DFT results

MACE-MPA-0 (machine-learned potential) run on SiO2 (space group #33) finished: mean atomic volume = 16 Å3/atom [expt.: SiO2 (P3121): volume 12.58 Å³/atom (diffraction)]
DFT-PBEsol run on alpha-SnCsBr3 finished: mean atomic volume = 39 Å3/atom
DFT (LDA) run on PtRu2Nb (space group #225) finished: mean atomic volume = 15 Å3/atom
DFT-PBE run on In2YAlN4 (space group P3m1) finished: mean atomic volume = 15 Å3/atom
PBE+D3(BJ) run on NbZr3Se8 (space group #25) finished: mean atomic volume = 24 Å3/atom
DFT (LDA) run on NbTa2Ge6 (space group #21) finished: mean atomic volume = 16 Å3/atom
DFT-PBE run on AlGa2Sc3N6 (space group #8) finished: mean atomic volume = 13 Å3/atom
vdW-DF2 run on NiO2 (space group #166), starting from the R-3m structure finished: mean atomic volume = 12 Å3/atom